{"compound": "Cs4 F12 Hg1 Mn3", "space_group": "R-3m, rhombohedral", "method": "PBE+U", "heat of formation [eV atom⁻¹]": -2.82}
{"compound": "MnCoSi2O6", "space_group": "C2/c", "method": "PBE+U", "a-axis lattice constant [angstrom]": 10.30, "lattice constant b [angstrom]": 9.180, "lattice parameter c [angstrom]": 5.435, "β (conventional cell) [degrees]": 112.2}
{"compound": "Ni5 Sr1", "space_group": "P6/mmm, hexagonal", "method": "r²SCAN+rVV10", "remark": "doubtful: it includes the strain energy of another functional's geometry", "heat of formation [eV atom⁻¹]": 0.02}
{"compound": "C3 Nb2 W1", "space_group": "P-3m1, trigonal", "system": "at 7.5 GPa", "method": "r2SCAN", "calculated energy gap [eV]": 0.00}
{"compound": "K4SnS4", "space_group": "P-43m", "method": "PBEsol", "remark": "without LO-TO splitting", "highest-frequency Γ mode without LO–TO splitting [cm⁻¹]": 329}
{"compound": "Co1 Ge1 Ni1 Si1", "space_group": "Pmn21, orthorhombic", "system": "-2.25% uniaxial strain along [100], other dimensions held", "method": "PBE", "average nearest-neighbour interatomic distance [angstrom]": 2.295, "minimum distance from Si to its nearest neighbors [angstrom]": 2.250, "maximum first-shell bond length around silicon [angstrom]": 2.699}
{"compound": "ordered In0.25Al0.75P0.5As0.5", "space_group": "Pmm2, orthorhombic", "system": "at 1 GPa", "method": "BLYP", "volume per atom [Å3/atom]": 24.5}
{"compound": "B1 Be2 F2 K1 O3", "space_group": "R32, rhombohedral", "measured": "volume 11.78 Å³/atom (diffraction)", "method": "PBEsol", "volume per atom [Å3/atom]": 11.8}
{"compound": "FeCoPdNi", "space_group": "Pmmm", "method": "MACE-MPA-0 (machine-learned potential)", "modulus of rigidity (Hill average) [GPa]": 90.75, "modulus of elasticity (Hill average) [GPa]": 233.3, "Hill-averaged Poisson ratio": 0.285, "polycrystalline longitudinal elastic wave velocity vl [km s⁻¹]": 5.706, "isotropic aggregate VS [km s⁻¹]": 3.128, "elastic Debye temperature θD [K]": 447.1}
{"compound": "ordered Ge0.2Si0.8", "space_group": "R3m, rhombohedral", "system": "-1.5% biaxial strain in the (0001) plane", "method": "GFN1-xTB (tight binding)", "direction-averaged hole mass mh (harmonic mean) [mₑ]": 0.279, "E_strained − E_unstrained [meV atom⁻¹]": 5.656, "mean biaxial stress (tension positive) [GPa]": -2.762}
{"compound": "Ge1 Hf1 N8 Si4", "space_group": "I-4, tetragonal", "system": "-1.5% biaxial strain in the (001) plane", "method": "PBE", "calculated energy gap [eV]": 2.46}
{"compound": "Os4 Sb12 Y1", "space_group": "Im-3, cubic", "method": "PET-OMAD-S (machine-learned potential)", "bulk modulus B [GPa]": 97}